Computed values

Formula  Space group  Case  Method  Remark  Result  measured
ScTi₃Co₈  R3m  -  MACE-MPA-0 (machine-learned potential)  -  mean atomic volume 12.8 A^3/atom  -
Mg₃Zn₄Si₂  P6̄2m  -  r2SCAN  -  enthalpy of formation -0.06 eV per atom  -
CrAg₅  C2/m  -  SevenNet-0 (machine-learned potential)  -  mean atomic volume 17.9 A^3/atom  -
TaSn2S6  R-3  -  HSE06  -  density of states N(E) averaged over approximately E_F ± 0.2 eV 0.190 states/eV per atom  -
Cd2Zn4STe2Se3  Cm  -3% biaxial strain in the (001) plane  r2SCAN  -  mean in-plane stress (negative in compression) -3.430 GPa  -
inverse perovskite Ti₃InN  -  under biaxial strain of +1% in the (001) plane  HSE06  -  calculated energy gap 0.00 eV  -
Au₅Sn  R32  -  HISS+SOC  doubtful: the k-mesh, or the interpolation on it, may be too coarse  density of states N(E) averaged over approximately E_F ± 0.2 eV 0.218 states/eV per atom  -
orthorhombic SrCuO₂  -  under an applied pressure of 20 GPa  r2SCAN  -  lattice constant a 3.235 angstrom; cell length b 15.87 angstrom; cell length c 3.807 angstrom; density ρ 6.224 g/cm^3; average distance from each atom to its closest neighbor 1.991 angstrom; minimum first-shell distance around Cu 1.854 angstrom  SrCuO2 (Cmcm) at ambient pressure: density = 5.32 g/cm³ (single crystal, X-ray density); SrCuO2 (orthorhombic zigzag-chain, Cmcm): a = 3.577, b = 16.342, c = 3.918 Å (single crystal, Cmcm setting, on the paper's own axes)
MoPd₃Si₅  P3m1  cell parameters taken from MoNi₃Si₅  PBEsol  -  calculated energy gap 0.00 eV  -
TaRu₂Al₂Ge  I4/mmm  -  PET-OMat-S (machine-learned potential)  -  softest optical mode frequency at q = 0 (negative if unstable) 70.27 cm-1  -
AgCd₂InSe₄  I4̄2m  -  PBEsol  -  elastic constant C44 21.32 GPa; ν_VRH 0.372; speed of sound (longitudinal, polycrystalline) 3.571 km/s; transverse elastic wave velocity in the polycrystal 1.612 km/s; Θ_D (elastic) 178.7 K  -
Li₃Cu₃P₂S₈  P1  -  r2SCAN  doubtful: two programs disagree under PBEsol  electron effective mass 1.18 mₑ  -
WPdNi₂Ge₂  P4mm  shear strain of +3.38% between the [110] and [001] directions  MACE-MPA-0 (machine-learned potential)  -  strain energy 2.318 meV/atom; shear stress τ 1.585 GPa  -
ordered HfSe₁.₇₅Te₀.₂₅  P3m1  -  rVV10  -  mean atomic volume 26.4 A^3/atom  -
LaLuP₂  Imma  -  WC  doubtful: it includes the strain energy of another functional's geometry  E − E(R3̄m ordering) 38.27 meV/atom  -
Mg₄ZrAg₅  P4/mmm  under biaxial strain of +1% in the (110) plane, other dimensions fixed  r2SCAN  -  calculated energy gap 0.00 eV  -
K₂BaSnI₆  R3  under an applied pressure of 1 GPa  PBEsol  -  calculated energy gap 2.86 eV  -
GaB₄NP₄  R3m  -  MACE-MPA-0 (machine-learned potential)  -  compression modulus 155 GPa  -
Zr₂CoNiSb₂  P4̄m2  cell parameters taken from Zr₂CoNiBi₂  MACE-MPA-0 (machine-learned potential)  -  elastic constant C44 68.40 GPa; ν_VRH 0.214; speed of sound (longitudinal, polycrystalline) 5.101 km/s; transverse elastic wave velocity in the polycrystal 3.076 km/s; Θ_D (elastic) 371.5 K  -
PbCN₂  P6₃/mmc  -  r2SCAN  -  mean atomic volume 17.4 A^3/atom  PbCN2 (Pna21): volume = 15.75 Å³/atom (diffraction)
Ag3C  P6322  -  PET-OMat-S (machine-learned potential)  without LO-TO splitting  top zone-centre optical mode 467 cm-1  -
Ca4HgTe4S  Immm  -  evGW0@r2SCAN  -  calculated E_g^dir 1.822 eV  -
C₁₁H₂₀N₂Te₃  P1  -  r2SCAN+D3(BJ)  doubtful: it includes the strain energy of another functional's geometry  enthalpy of formation -0.04 eV per atom  -
Fe₆GaCd  P4/mmm  cell parameters taken from Fe₆GaIn  r2SCAN  -  average distance from each atom to its closest neighbor 2.587 angstrom; average distance from the Cd site to its 12 nearest neighbors 2.681 angstrom  -